Simulation summary

Q: What does WC give for InZrAg (P6₃/mmc, #194) (cell parameters taken from MgZrAg)?
A: The calculated energy band gap is 0.00 eV.

As measured, unstrained BiBr3 (C2/m) has a volume of 36.37 Å³/atom (diffraction).
Task: estimate the rVV10 result for bismuth(III) bromide (C2/m, #12) (+0.5% equibiaxial strain in (001)).
Answer: V/N 35.8 Å^3/atom

Task: estimate the PET-MAD-S 1.6 (machine-learned potential) result for Sc₂In₂S (R3̄m, #166) (-1.5% strain along the [112̄0] axis, no transverse cell relaxation).
Answer: softest optical mode frequency at q = 0 (negative if unstable) 46.45 cm-1

Experiment gives HfPt3 (P63/mmc) a volume of 15.83 Å³/atom (diffraction).
Task: estimate the rSCAN result for L12 HfPt₃ (Pm3̄m, #221).
Answer: V/N 16.1 Å^3/atom

Task: estimate the PBEsol result for MgY₃O (Pm3̄m, #221) (remark: without LO-TO splitting).
Answer: highest phonon wavenumber at q = 0 (without LO–TO splitting) 371 cm-1

Task: estimate the HSE06 result for ditantalum pentoxide (Cmmm, #65).
Answer: softest optical mode frequency at q = 0 (negative if unstable) -40.50 cm-1

Q: What does r2SCAN give for Co3PdMn4 (Im-3m) (on the lattice of Co3NiMn4)?
A: The density of electronic states g(E) within roughly 0.2 eV on either side of the Fermi level is 0.637 states/eV per atom, the spin polarization ratio near the Fermi energy is 82.78 % and the max. atomic spin moment ms is 3.329 Bohr magnetons.

Task: estimate the rVV10 result for PtAg3 (Pm-3m).
Answer: density of electronic states g(E) within roughly 0.2 eV on either side of the Fermi level 0.320 states/eV per atom and ⟨vF⟩ 8.926 10⁵ m/s

Q: What does HISS give for MgCdSi2P4 (I-4) (-2.4% biaxial strain in the (001) plane)?
A: The softest optical mode frequency at q = 0 (negative if unstable) is 96.81 cm-1.

Q: What does HSE06 give for HfNb₂TaN₄ (P3m1, #156)?
A: The formation energy is -1.34 eV/atom.

Q: What does PET-OMAD-S (machine-learned potential) give for SrPtCuZn (R3m)?
A: The bulk modulus B is 63 GPa.

Task: estimate the PBEsol result for YGa₃ (Pm3̄m, #221).
Answer: V/N 18.6 Å^3/atom

Task: estimate the PBEsol result for CrMn₂Ni (Fm3̄m, #225) (+3.6% equibiaxial strain in (001)) (remark: doubtful).
Answer: softest optical mode frequency at q = 0 (negative if unstable) 201.7 cm-1

Q: What does SevenNet-l3i5 (machine-learned potential) give for MgCaO₂ (R3̄m, #166) (-0.8% equibiaxial strain in (0001))?
A: The strain energy Es is 1.198 meV atom⁻¹ and the average in-plane normal stress (+ tensile, − compressive) is -2.056 GPa.

Q: What does PBEsol give for Li₂BaS₂ (I4/mmm, #139)?
A: The formation energy is -1.66 eV/atom.

Q: What does PET-OMat-S (machine-learned potential) give for ScFeB₂O₆ (R3̄, #148) (remark: not the ground state)?
A: The V/N is 9.8 Å^3/atom.

Q: What does rVV10 give for HfRuNiSi₂ (I4̄m2, #119)?
A: The density of electronic states g(E) within roughly 0.2 eV on either side of the Fermi level is 0.482 states/eV per atom.

Task: estimate the PET-OMAD-S (machine-learned potential) result for ZnGa₄P₄S (R3m, #160).
Answer: elastic tensor component C44 38.13 GPa, Poisson's ratio (Voigt–Reuss–Hill average) 0.264, longitudinal wave speed cL in a polycrystal 5.692 km s⁻¹, aggregate shear-wave velocity VS 3.223 km s⁻¹ and Debye temperature from elastic constants 393.3 K

Q: What does r2SCAN give for Y₄PdZn₂Al (R3̄m, #166)?
A: The calculated energy band gap is 0.00 eV.

Q: What does HSE06 give for Hf3Pt2 (P-3m1)?
A: The softest optical mode frequency at q = 0 (negative if unstable) is 51.57 cm-1.

Q: What does PBEsol give for Mg3CdTe4 (P-43m) (at 2 GPa)?
A: The softest optical mode frequency at q = 0 (negative if unstable) is 34.05 cm-1, the average κL at 300 K is 3.355 W/m·K and the isotropic average of the lattice thermal conductivity tensor at 300 K in the absence of isotopic disorder is 3.400 W/m·K.

Task: estimate the LDA result for ordered PbSbO₂I₀.₅Br₀.₅ (Pm, #6) (remark: doubtful: it relaxed to a cell whose proportions differ from the given one's by over 8%).
Answer: formation energy -1.29 eV/atom

Task: estimate the SG4 result for NaRhS₂ (P3̄m1, #164) (remark: doubtful).
Answer: mean clamped-ion dielectric constant 11.38 and n_avg (long-wavelength limit, mean over directions) 3.373

Task: estimate the r2SCAN-L result for Ti₃Mo₃Ge₂Si (P6̄2m, #189).
Answer: V/N 15.5 Å^3/atom